First-principles data

crystal	symmetry	case	experimental value	theory	result
Mn2VMoO6	#1	-	-	r²SCAN+U	max. atomic moment 4.14 Bohr magnetons; spontaneous magnetization 0.75 T; magnetic energy difference ΔE = E_other − E_FM (lowest-energy other order) -20 meV per magnetic atom
Li4OsNbO7	P1	-	-	r2SCAN	theoretical density 5.27 g/cc; energy relative to competing phases 49 meV atom⁻¹; atomization energy per atom 5.29 eV atom⁻¹
CsLiCd3S4	#160	-	-	r2SCAN	theoretical density 4.34 g/cc; energy relative to competing phases 42 meV atom⁻¹; atomization energy per atom 2.93 eV atom⁻¹
Zr4Fe6Ge7	#229	-	-	PBEsol	theoretical density 8.03 g/cc; density of states at the Fermi level 0.61 per eV per atom
KNiCl3	#221	-	-	r²SCAN+U	max. atomic moment 1.64 Bohr magnetons; spontaneous magnetization 0.00 T; magnetic energy difference ΔE = E_other − E_FM (lowest-energy other order) -139 meV per magnetic atom
Pt4TeSe3	P-42m	-	-	r2SCAN	magnetic moment per atom 0.00 μB per atom
PbMnO3	#146	-	-	r²SCAN+U	magnetic moment per atom 0.60 μB per atom
YMg2Ag3	#164	-	-	r2SCAN	mean atomic volume 20.2 Å^3/atom
CsRb2I3	#71	-	-	HSEsol	ΔH_f -1.65 eV atom⁻¹
CsAsTeO6	#91	-	-	r2SCAN	theoretical density 5.95 g/cc; energy relative to competing phases 35 meV atom⁻¹; atomization energy per atom 3.91 eV atom⁻¹
Y2MgVO6	#14	-	-	r²SCAN+U	theoretical density 5.22 g/cc; energy relative to competing phases 7 meV atom⁻¹
NiAlS2	#65	-	-	r2SCAN	magnetic moment per atom 0.00 μB per atom
RbCoO2	#122	transition: Néel	-	r²SCAN+U fit to orders, mean field	Néel temperature in the mean-field approximation from a fit to the energies of magnetic configurations 1159 K
RbLaSe2	#166	-	volume 33.60 Å³/atom (153 K, diffraction)	PBE	mean atomic volume 34.7 Å^3/atom
Ba2YAlSe5	#11	-	-	r²SCAN+rVV10	ΔH_f -1.96 eV atom⁻¹
Ti3SnB4	#187	-	-	r2SCAN	theoretical density 5.69 g/cc; energy relative to competing phases 11 meV atom⁻¹; atomization energy per atom 6.18 eV atom⁻¹; density of states at the Fermi level 0.27 per eV per atom